Computed values

| compound | space group | system | measured | method | result |
|---|---|---|---|---|---|
| ZnB4N4 | P-3m1 | - | - | r2SCAN+rVV10 | plasma energy (minimum over polarisation directions) 0.04 eV; principal plasma energy ratio ħω_p,mid/ħω_p,max 1; integrated solar absorptance A_sol of an optically flat surface 67 %; light transmittance τv of a layer of thickness 10 nm under daylight illumination 80 %; LSPR quality factor −ε′/ε″ (λ = 1550 nm) 5.68; reflectance R at λ = 1550 nm 65 % |
| Cu13Mg6Co3RhSb3O26 | C2 | - | - | r2SCAN+U | ΔE vs. competing phases 24 meV per atom |
| HgAsO₂ | No. 14 | - | - | r2SCAN+rVV10 | crystallographic density Dx 6.89 g/cc; ΔE vs. competing phases 60 meV per atom; E_coh per atom 3.31 eV atom⁻¹ |
| RuCu₇H₆ | No. 225 | - | - | r2SCAN | incompressibility 160 GPa |
| HfZrRuPtSnTe | Pmm2 | - | - | r2SCAN | E_form -0.88 eV atom⁻¹ |
| BaZrN2 | P4/nmm | - | - | B3LYP | E_form -1.46 eV atom⁻¹ |
| InGeSe | No. 166 | - | - | HSE06 with spin-orbit coupling where it matters, at 300 K | conduction-band DOS effective mass from HSE06 0.08 m₀ |
| ScMo2B4P | P-6m2 | (0001) surface | - | r2SCAN | surface energy σ 1.91 J/m² |
| LuCuO2 | P63/mmc | - | - | r2SCAN+U | shear modulus 39 GPa; Young's modulus E 106 GPa |
| LiOsAlH6 | R3 | - | - | HSE06 | calculated energy band gap 4.19 eV |
| AgBeAuSiTe4 | I-4 | temperature: 300 | - | PBEsol | largest eigenvalue of the κl tensor at 300 K (Peierls–Boltzmann equation, DFT-PBEsol) 1.20 W m-1 K-1; average lattice thermal conductivity of the isotopically pure crystal at 300 K (BTE, PBEsol) 1.08 W m-1 K-1; proportion of heat-carrying phonon scattering caused by 4-phonon interactions at 300 K (Peierls-Boltzmann equation, DFT-PBEsol) 22.8 %; phonon mean free path at 50% cumulative lattice thermal conductivity at 300 K (BTE, PBEsol) 33.8 nm; κ_lat (a axis, 300 K, PBEsol BTE) 1.20 W m-1 K-1; BTE-calculated LTC parallel to the b axis at 300 K using the PBEsol functional 1.20 W m-1 K-1 |
| Cu₄Zn₃Ga | No. 166 | - | - | r2SCAN, from the Fermi surface | directionally averaged Drude plasma energy 8.89 eV |
| Hf₃TiN₄ | No. 221 | (310) facet | - | PBEsol | surface energy σ 2.18 J/m² |
| BeGeN₂ | No. 115 | temperature: 300 | - | Boltzmann equation in r2SCAN | r2SCAN direction-averaged lattice thermal conductivity κL at 300 K 116.2 W m-1 K-1; minimum principal component of κph(300 K) from the BTE at the r²SCAN level 67.30 W m-1 K-1; ratio of maximum to minimum directional lattice thermal conductivity at 300 K from the Boltzmann transport equation with the r2SCAN functional 2.09; r2SCAN Boltzmann-equation mean phonon linewidth relative to frequency at 300 K 0.20 %; fractional contribution of intermode tunnelling to κph at T = 300 K from the phonon Boltzmann equation in r2SCAN 0.00 % |
| Sr3LaGe4O12 | Im-3m | - | - | r2SCAN+rVV10 | E_form -2.57 eV atom⁻¹ |
| Sn₅Ge | No. 68 | - | - | r2SCAN | incompressibility 44 GPa |
| Ba₃Nb₄O₁₂ | No. 229 | - | - | r2SCAN+rVV10 | incompressibility 197 GPa |
| Cs2NaNi3RhTe6 | R-3m | - | - | r2SCAN | mean atomic volume 29.4 Å^3/atom |
| thortveitite-type indium pyrosilicate | - | - | density 5.112 g/cm³ | HSE06 | calculated minimum direct energy gap 4.82 eV; crystallographic density Dx 5.01 g/cc; ΔE vs. competing phases -12 meV per atom |
| Pb₄Lu₂O₇ | No. 45 | - | - | r2SCAN | shear modulus 15 GPa; Young's modulus E 38 GPa |
| Rb₂Na₂Se | No. 166 | - | - | r2SCAN with the coupling to phonons | Sommerfeld constant γ from r2SCAN 5.41 mJ/(mol K²) |
| LaO(O₂) | No. 63 | - | - | r2SCAN+rVV10, with PBEsol's ε∞ | total (electronic + ionic) dielectric constant 21.3 |
| WSi₂As₂P₂ | No. 160 | temperature: 300 | - | r2SCAN+rVV10 | κ_lat along the highest-conductivity axis (T = 300 K, r2SCAN+rVV10) 112.3 W m-1 K-1; r2SCAN-BTE orientationally averaged lattice thermal conductivity at 300 K in the isotopically pure limit 79.95 W m-1 K-1; proportion of heat-carrying phonon scattering due to four-phonon interactions in an r2SCAN BTE calculation at 300 K 13.0 %; phonon mean free path at which the normalized cumulative κL reaches 0.5 (BTE with r2SCAN, T = 300 K) 269.3 nm; κL along a at 300 K (BTE, r2SCAN) 112.31 W m-1 K-1; κ_lat,b (300 K, BTE, r2SCAN) 112.31 W m-1 K-1 |
| Ba3SrGa4Al2O12Te | Cm | - | - | HSE06 | calculated minimum direct energy gap 3.17 eV; calculated band gap with SOC 2.98 eV |
| TaFe₂Ru₉Ga₂Al₄ | No. 2 | (111) facet | - | r2SCAN | surface energy σ 2.73 J/m² |
| AsTe₂ | No. 14 | temperature: 900, bands: hse06, carriers: electrons, doping: 19 | - | strained cells' stresses (r2SCAN+rVV10) | longitudinal modulus used as AMSET input 36 GPa |
| ScPt2In2 | P63/mmc | - | - | r2SCAN | frequency of the highest optical mode at q = 0 neglecting LO–TO splitting 163 cm^-1; lowest optical phonon frequency 32 cm^-1; frequency of Sc vibrating in phase with its periodic images 145 cm^-1 |
| CuNi₄O₅ | No. 63 | - | - | r2SCAN+U | μ0M 0.00 T; energy gain of the FM state over the most stable alternative spin configuration -103 meV per magnetic atom |
| silver tetrathiophosphate (Ag₃PS₄) | No. 31 | - | volume 21.32 Å³/atom (diffraction) | r2SCAN+rVV10 | mean atomic volume 20.9 Å^3/atom |
| Al₄GeO₈ | No. 4 | - | - | r2SCAN | net spin moment 0.00 μB/atom |
| boron monosulfide (BS) | No. 12 | - | - | optB86b-vdW | crystallographic density Dx 2.52 g/cc; ΔE vs. competing phases 29 meV per atom |
| Sr₂Se₇O₁₆ | No. 1 | - | - | r2SCAN | incompressibility 13 GPa |